DFT results

MgZnO2 [P3m1] | hybrid DFT (HSE06) | calculated band-gap energy 3.54 eV [experiment: MgZnO2 (alloy, P63mc): band gap 4.5 eV (film)]